DFT results

LaPd2P2 in I4/mmm; GGA-PBEsol; lattice parameter a: 4.156 Å; c lattice constant: 9.889 Å; volumetric mass density: 8.042 g cm⁻³; average nearest-neighbor distance: 2.523 Å; minimum first-shell coordination distance d_min of Pd: 2.474 Å; maximum first-shell bond length around palladium: 2.474 Å [experimental value: a = 4.188, c = 9.857 Å]
AgCdVF6 in P-31c; PBE+U; lattice parameter a: 5.728 Å; c lattice constant: 9.352 Å